DFT results

We ran SevenNet-l3i5 (machine-learned potential) on an isolated sheet of TaSe₂ and found that its mean in-plane Young's modulus of the sheet is 55.65 N/m.
When CaAuAs (P6₃/mmc, no. 194) (biaxial ε∥ = +1%, (10-10) plane) is calculated with PBEsol, the energy relative to the unstrained cell is 1.412 meV/atom and the mean in-plane stress, positive in tension is 1.073 GPa.
We ran PBEsol on L12 ScAl₃ and found that its lattice constant a is 4.074 Å, its density is 3.093 g/cm³ and its mean distance to the nearest neighbour is 2.880 Å. In the lab, it shows a = 4.103 Å (L12 ordered cubic, 300 K) and a density of 3.032 g/cm³ (X-ray density).
We ran PBEsol on Na2AlBC2 (P-6m2) (at 6 GPa) and found that its volume is 12 Å³/atom.
When ScGaN₂ (P3m1, no. 156) (in the ScInN₂ lattice) is calculated with PBEsol, the static permittivity is 17.
We ran PBEsol on ScNbSn₄ (I422, no. 97) (biaxial ε∥ = -1.5%, (110) plane) and found that its strain normal to the (110) plane is 0.978 %.
We ran PBE on Cu₃PSb (P3m1, no. 156) (external pressure of 2 GPa) and found that its density of states within about 0.2 eV of the Fermi level is 0.517 states/eV per atom.
We ran r2SCAN on pyrochlore Y₂Hf₂O₇ (uniaxially strained by +1% along [001]) and found that its energy relative to the unstrained cell is 1.111 meV/atom and its uniaxial stress, positive in tension is 2.859 GPa.